antifluorite Rb2O (Fm-3m), (110) surface, 19.0 Å film; r²SCAN; specific surface energy: 0.3 J/m2
monoclinic Te (C2); r2SCAN+D3(BJ); cell volume per atom: 34 Å^3/atom [observed: Te (P3121): volume 33.99 Å³/atom (diffraction)]